Formula & Symmetry & Case & experiment & Method & Remark & Result \\
\hline
MgZnO2 & P3m1 & Cu substituting for Zn, 1 in 9 & Mg0.5Zn0.5O (alloy): band gap 4.5 eV (film) & HSE06 & doubtful & calculated width of the largest electronic gap close to EF 2.772 eV \\
2H-MoS2 & P63/mmc & neutral S interstitial, 24-atom cell & - & PBE+D3(BJ) & doubtful: the cells may differ in a second way, such as a distortion that only some of them made, so their differences needn't come from the stated change & calculated width of the largest electronic gap close to EF 0.475 eV; calculated E_LUMO − E_HOMO 0.475 eV \\
orthorhombic PbSn3O8 & Cmmm & neutral V(O) center (site 1 of 3), supercell size: 24 atoms & - & HSEsol & - & calculated width of the largest electronic gap close to EF 1.602 eV; calculated E_LUMO − E_HOMO 1.602 eV \\
2H-tungsten diselenide & P63/mmc & neutral W(Se) center, (0001)-oriented, in-plane biaxial strain of +0.5%, supercell size 24 atoms & undoped WSe2 (P63/mmc): band gap 1.2 eV (indirect) & rev-vdW-DF2 & doubtful: the run may have ended in a false, metastable or unconverged electronic or spin state & calculated width of the largest electronic gap close to EF 0.538 eV; calculated E_LUMO − E_HOMO 0.000 eV \\
alpha-cristobalite silicon dioxide & P41212 & neutral V(Si) center, supercell size: 24 atoms & undoped SiO2 (phase not stated): band gap 9.0 eV (300 K) & HSE06@PBE & - & calculated width of the largest electronic gap close to EF 3.738 eV; calculated E_LUMO − E_HOMO 2.144 eV; total spin magnetic moment of the cell 4 μ_B; largest local magnetic moment (spin contribution) 0.565 μ_B \\
zinc-blende ZnS & - & neutral H(i) center, supercell size: 32 atoms & undoped ZnS (sphalerite, F-43m): band gap 3.6 eV & LDA & - & calculated width of the largest electronic gap close to EF 1.767 eV; calculated E_LUMO − E_HOMO 0.097 eV \\
stannite-type CCdTS & - & - & band gap 1.37 eV & HSE06 & doubtful & calculated width of the largest electronic gap close to EF 1.072 eV \\
beta-bismuth monoiodide & - & - & band gap 0.12 eV (at 316 K, by angle-resolved photoemission, on a single crystal) & PBE+D3(BJ) & - & calculated width of the largest electronic gap close to EF 0.593 eV; calculated E_LUMO − E_HOMO 0.593 eV \\
tetragonal Ge2SiN4 & I-42d & B(Si) center, site fraction 1/4 & - & revPBE & - & calculated width of the largest electronic gap close to EF 2.535 eV; calculated E_LUMO − E_HOMO 0.000 eV \\
tetragonal ordered In0.4Ga0.2Al0.4P & I-4m2 & neutral P(i) center, supercell size: 30 atoms & - & PBEsol & doubtful: the moment doesn't fit the electron count, so bands are partly filled on this k-mesh & calculated width of the largest electronic gap close to EF 0.411 eV; calculated E_LUMO − E_HOMO 0.000 eV \\
orthorhombic Si3Ge2Sn & Imm2 & - & - & HSE06@PBE & - & calculated width of the largest electronic gap close to EF 0.692 eV; calculated E_LUMO − E_HOMO 0.692 eV \\
cuprite (dicopper oxide) & - & Hg(Cu) center, site fraction 1/16 & undoped Cu2O (Pn-3m): band gap 2.1 eV (direct) & HSE06 & - & calculated width of the largest electronic gap close to EF 0.936 eV; calculated E_LUMO − E_HOMO 0.000 eV \\
orthorhombic CdInAlO4 & Imma & neutral V(In) center, supercell size: 28 atoms & - & PBE & - & calculated width of the largest electronic gap close to EF 1.207 eV; calculated E_LUMO − E_HOMO 0.000 eV \\
BaCaW2O8 & C2 & Cl substituting for O (site 2 of 2), 1 in 16 & - & HSE06@PBE & - & calculated width of the largest electronic gap close to EF 3.282 eV; calculated E_LUMO − E_HOMO 2.181 eV; total spin magnetic moment of the cell 1 μ_B; largest local magnetic moment (spin contribution) 0.640 μ_B \\
trigonal GeSi2 & P3m1 & As(Si) center (next to 4 Si), site fraction 1/16 & - & HSE06 & - & calculated width of the largest electronic gap close to EF 0.449 eV; calculated E_LUMO − E_HOMO 0.000 eV \\
Hf2TiSnO8 & Immm & neutral O vacancy (next to 1 Hf, 1 Sn and 1 Ti), 24-atom cell & - & HSE06 & - & calculated width of the largest electronic gap close to EF 2.287 eV; calculated E_LUMO − E_HOMO 2.287 eV \\
monoclinic YNbO4 (yttrium niobate) & P21 & La(Y) center, site fraction 1/4 & YNbO4 (C2/c): optical gap 4.4 eV (at an unstated temperature, from Tauc plots of transmittance, on a single crystal) & PW91 & - & calculated width of the largest electronic gap close to EF 2.409 eV; calculated E_LUMO − E_HOMO 2.409 eV \\
rhombohedral Cd6Se5Te & R3 & Hg(Cd) center (site 3 of 4), site fraction 1/12 & - & HSE06 & - & calculated width of the largest electronic gap close to EF 1.462 eV; calculated E_LUMO − E_HOMO 1.462 eV \\
cubic Mg3Ag2Te4 & P-43m & Se(Te) center, site fraction 1/16 & - & HSE06@PBE & - & calculated width of the largest electronic gap close to EF 1.752 eV; calculated E_LUMO − E_HOMO 1.752 eV \\
SnS2 (tin(IV) sulfide) & - & 2D sheet & - & HSE06 & - & calculated width of the largest electronic gap close to EF 2.450 eV; calculated E_LUMO − E_HOMO 2.450 eV \\
orthorhombic CuGaPCl & I212121 & - & - & PBE & - & calculated width of the largest electronic gap close to EF 0.887 eV; calculated E_LUMO − E_HOMO 0.887 eV \\
Mo2SSe2Te & P3m1 & neutral Se-on-S antisite, 24-atom cell & - & PBE0 & - & calculated width of the largest electronic gap close to EF 1.665 eV; calculated E_LUMO − E_HOMO 1.665 eV \\
T2-MgAl2C2 & - & - & - & r2SCAN & - & calculated width of the largest electronic gap close to EF 2.132 eV; calculated E_LUMO − E_HOMO 2.132 eV \\
cubic ordered BeSe0.75S0.25 & P-43m & As(S) center, site fraction 1/4 & - & PBEsol & - & calculated width of the largest electronic gap close to EF 2.098 eV; calculated E_LUMO − E_HOMO 0.000 eV \\
In2GaP3 & P3m1 & Si substituting for P (site 5 of 6), 16.7% Si & - & LAK & - & calculated width of the largest electronic gap close to EF 0.324 eV; calculated E_LUMO − E_HOMO 0.000 eV \\
hexagonal ordered Hg0.5Zn0.5Te & P63mc & neutral Zn(Hg) center, supercell size: 32 atoms & - & r2SCAN0 & - & calculated width of the largest electronic gap close to EF 1.782 eV; calculated E_LUMO − E_HOMO 1.782 eV \\
tetragonal ordered HfGe0.5Si0.5O4 & I-4 & Nb(Hf) center (site 2 of 2), site fraction 1/4 & - & mBJ & - & calculated width of the largest electronic gap close to EF 2.377 eV; calculated E_LUMO − E_HOMO 2.180 eV \\
vacancy-ordered double perovskite K2PtBr6 & Fm-3m & - & - & LDA & - & calculated width of the largest electronic gap close to EF 0.707 eV; calculated E_LUMO − E_HOMO 0.707 eV \\
CsCdF3 & R-3m & Sr substituting for Cs, under +3% of biaxial strain in the (111) plane (on the ordered crystal's own axes), 1 in 8 & - & HSE06 & - & calculated width of the largest electronic gap close to EF 4.613 eV; calculated E_LUMO − E_HOMO 0.000 eV; total spin magnetic moment of the cell 1 μ_B; largest local magnetic moment (spin contribution) 0.053 μ_B \\
SnGeSi2O8 & P1 & - & - & HSE06@PBE & - & calculated width of the largest electronic gap close to EF 5.093 eV; calculated E_LUMO − E_HOMO 5.093 eV \\
rhombohedral ordered PbS0.5Se0.5 & R-3m & neutral V(S) center, supercell size: 28 atoms & undoped PbS0.5Se0.5 (alloy, Fm-3m): band gap 0.33 eV (300 K) & HSE06 & - & calculated width of the largest electronic gap close to EF 0.760 eV; calculated E_LUMO − E_HOMO 0.760 eV \\
monoclinic Pb2AlNbO6 & Pm & - & - & rev-vdW-DF2 & - & calculated width of the largest electronic gap close to EF 1.529 eV; calculated E_LUMO − E_HOMO 1.529 eV \\